cubic CaF<sub>2</sub>(111) surface (Fm-3m), 15.6 Å film
functional: PBEsol
calculated smallest direct gap: 7.054 eV
observed: bulk CaF2 (fluorite, Fm-3m): smallest direct gap = 11.7 eV (single crystal, Γ15-Γ1 interband transition, above exciton peak, reflection spectra)

trigonal InGa<sub>5</sub>P<sub>3</sub>As<sub>3</sub>(10-10) surface (P31m), 6.0 Å film
functional: r2SCAN
calculated smallest direct gap: 1.634 eV

rhombohedral Ga<sub>2</sub>CO(11-20) surface (R3m), 8.2 Å film
functional: PBEsol
remark: doubtful: the gap is so narrow that the bands may be crossed or inverted
calculated smallest direct gap: 0.177 eV

monoclinic ZnPS<sub>3</sub> (C2/m), two-dimensional (2D) nanosheet, 2 layers
functional: LDA
calculated smallest direct gap: 2.380 eV

monoclinic ZrO<sub>2</sub>(010) surface (P2<sub>1</sub>/c), 7.9 Å film
functional: PBE0@PBE
calculated smallest direct gap: 4.301 eV
observed: bulk ZrO2 (monoclinic, P21/c): smallest direct gap = 5.3 eV (electron energy loss spectroscopy)

matlockite-type SrFBr (P4/nmm)
functional: rVV10
calculated smallest direct gap: 4.901 eV

trigonal GeSi<sub>5</sub>(11-20) surface (P3m1), 5.8 Å film, hydrogen-capped
functional: HSE06@PBE
calculated smallest direct gap: 2.155 eV

monoclinic In<sub>2</sub>GaAsP<sub>2</sub> (Cc)
functional: LDA
calculated smallest direct gap: 0.312 eV

GeO<sub>2</sub>, (001)-oriented film, about 11 Å thick, with S for the outermost O
functional: PBEsol
calculated smallest direct gap: 1.607 eV

trigonal ordered In<sub>0.5</sub>Ga<sub>0.5</sub>P(11-20) surface (P3m1), 6.0 Å film
functional: PBEsol
calculated smallest direct gap: 1.359 eV
observed: bulk In0.5Ga0.5P (alloy, F-43m): band gap = 1.9 eV (298 K, direct, random alloy (disordered Ga/In))

alpha-SnSe (Pnma), two-dimensional (2D) nanosheet, 1 layer
functional: HSE06@PBE
calculated smallest direct gap: 1.300 eV
observed: bulk SnSe (orthorhombic, Pnma): smallest direct gap = 1.2 eV (300 K)

low cristobalite (SiO<sub>2</sub>)
functional: HSE06@PBE
calculated smallest direct gap: 7.432 eV
observed: SiO2 (P42/mnm): optical gap = 8.75 eV (single crystal, 290 K, optical absorption threshold)

hexagonal MoSeTe (P6<sub>3</sub>mc)
functional: LDA
calculated smallest direct gap: 1.299 eV

MgZn3O4 (P3m1), (11-20) surface, 6.5 Å film
functional: PBEsol
calculated smallest direct gap: 1.785 eV
observed: Mg0.25Zn0.75O (alloy, wurtzite, P63mc): band gap = 3.8 eV (film, 300 K, optical absorption)

rhombohedral GeBi<sub>2</sub>Te<sub>4</sub> (R3m), two-dimensional (2D) nanosheet, 1 layer
functional: HSE06
calculated smallest direct gap: 0.841 eV
observed: bulk GeBi2Te4 (R-3m): band gap = 0.2 eV

trigonal InAl<sub>2</sub>As<sub>3</sub> (P3m1)
functional: HSE06@PBE
calculated smallest direct gap: 1.579 eV

cubic GaN(110) surface, 6.4 Å film
functional: PBE0@PBE
calculated smallest direct gap: 3.429 eV
observed: bulk GaN (zincblende, F-43m): band gap = 3.3 eV (0 K)

anatase-type SnO<sub>2</sub>(100) surface, 4.0 Å film
functional: HSE06@PBE
calculated smallest direct gap: 3.633 eV
observed: bulk SnO2 (rutile, P42/mnm): band gap = 3.7 eV

monoclinic NaO<sub>3</sub>Cl(001) surface (P2<sub>1</sub>/m), 12.4 Å film
functional: HSE06@PBE
calculated smallest direct gap: 6.785 eV

monoclinic ordered Hf<sub>0.5</sub>Zr<sub>0.5</sub>Se<sub>2</sub> (C2/m), two-dimensional (2D) nanosheet, 2 layers
functional: HSE06@PBE
calculated smallest direct gap: 1.323 eV

SrHfO3 (Pnma), (001) surface, 11.5 Å film
functional: LDA
calculated smallest direct gap: 3.731 eV
observed: SrHfO3 (Pnma): band gap = 6.1 eV (film, spectroscopic ellipsometry)

rhombohedral K<sub>4</sub>ZnP<sub>2</sub>(11-20) surface (R-3m), 11.3 Å film
functional: HSE06@PBE
calculated smallest direct gap: 1.165 eV

monoclinic BiSbS<sub>3</sub> (C2/m), two-dimensional (2D) nanosheet, 1 layer
functional: HSEsol
calculated smallest direct gap: 1.963 eV

scheelite-type ZrSiO<sub>4</sub>(001) surface, 10.6 Å film
functional: PBE
calculated smallest direct gap: 4.095 eV

α-Ga<sub>2</sub>O<sub>3</sub>(0001) surface (R-3c), 6.7 Å film
functional: HSE06@PBE
calculated smallest direct gap: 4.944 eV
observed: bulk Ga2O3 (α (corundum), R-3c): smallest direct gap = 5.3 eV

monoclinic ordered Ga<sub>0.75</sub>Al<sub>0.25</sub>As (Cm)
functional: SCAN
calculated smallest direct gap: 0.668 eV
observed: Ga0.75Al0.25As (alloy, F-43m): band gap = 1.81 eV (film, 300 K, direct, reflectivity)

Te, (10-11)-oriented film, about 10 Å thick, with S for the outermost Te
functional: HSE06+D3(BJ)
calculated smallest direct gap: 0.999 eV

MgV2O6 (C2/m), (010) surface, 6.9 Å film
functional: PBE
calculated smallest direct gap: 2.879 eV

trigonal Mg<sub>3</sub>P<sub>2</sub>(11-20) surface (P-3m1), 12.4 Å film
functional: PBE0@PBE
calculated smallest direct gap: 2.268 eV
observed: bulk Mg3P2 (Ia-3): band gap = 1.6 eV (approximate value)

orthorhombic Ge<sub>5</sub>Si (Imm2)
functional: AM05
remark: doubtful: the gap is so narrow that the bands may be crossed or inverted
calculated smallest direct gap: 0.139 eV

cubic CsRbPtCl<sub>6</sub>(110) surface (F-43m), 14.7 Å film
functional: PBE
calculated smallest direct gap: 1.900 eV

2H-PbI<sub>2</sub>, two-dimensional (2D) nanosheet, 1 layer
functional: PBE0@PBE
calculated smallest direct gap: 4.309 eV
observed: bulk PbI2 (P-3m1): band gap = 2.3 eV